First-principles data

Q: What does rVV10 give for C₄H₅BrClN₃ (P1̄)?
A: The softest optical mode frequency at q = 0 (negative if unstable) is 47.98 cm^-1.

Q: What does MACE-MPA-0 (machine-learned potential) give for FeNiZn₄Cd₂ (P4/mmm) (remark: without LO-TO splitting)?
A: The highest Γ-point phonon frequency is 188 cm^-1.

Task: estimate the r2SCAN result for B20 RuGe (P2₁3).
Answer: calculated minimum vertical band gap 0.295 eV
In the lab, RuGe (P213) shows a band gap of 0.15 eV (B20 cubic, ceramic, electrical resistivity).

Q: What does PBEsol give for Cs₂NaFeF₆ (Fm3̄m)?
A: The VRH Poisson's ratio is 0.282, the longitudinal wave velocity of the polycrystalline aggregate is 3.819 km/s, the polycrystalline transverse sound velocity is 2.105 km/s and the θD^el is 274.8 K.

Task: estimate the LDA result for C₂H₁₀N₂O₅ (P2₁2₁2) (at a pressure of 4 GPa) (remark: doubtful).
Answer: harmonic average of the effective mass of holes over crystal directions 4.089 m_0

Task: estimate the PBEsol result for Cu8Ru (I4/mmm) (remark: without LO-TO splitting).
Answer: highest Γ-point phonon frequency 239 cm^-1

Q: What does PBEsol+DMFT give for elemental rhodium (uniaxial strain ∥ [110]: -1%)?
A: The largest local d moment surviving at long times in the paramagnet is 0.132 μ_B, the largest instantaneous d-electron local moment is 1.324 μ_B and the quasiparticle mass enhancement factor m*/mb is 1.223.

Task: estimate the PBEsol+D3(BJ) result for AgZn₂GaS₄ (Ama2) (remark: doubtful: it includes the strain energy of another functional's geometry).
Answer: E_f -0.66 eV/atom

Q: What does PBEsol give for Co₅Pd (P3̄m1) (at the lattice parameters of Ir₅Pd)?
A: The net spin moment is 1.55 μB per atom.

Task: estimate the PBEsol result for InAl₃Sb₃As (P3m1) (+2% equibiaxial strain in (112̄0)).
Answer: strain energy per atom 7.161 meV atom⁻¹ and average in-plane stress (tensile positive) 1.990 GPa

Task: estimate the PET-OMat-S (machine-learned potential) result for A15 elemental iron (Pm3̄n).
Answer: longitudinal wave velocity of the polycrystalline aggregate 5.348 km/s, polycrystalline transverse sound velocity 3.250 km/s and θD^el 472.6 K
Experiment gives Fe (Im-3m) a longitudinal speed of sound of 5950 m/s (polycrystal, electrolytic) and a transverse speed of sound of 3200 m/s. Experiment gives Fe (phase not stated) a Debye temperature of 453 K (32 to 95 K, calorimetric, fit over the temperature range).

Task: estimate the r2SCAN result for Cu4PtNi (Pm).
Answer: density of states within about 0.4 eV of the Fermi energy 0.535 states/eV per atom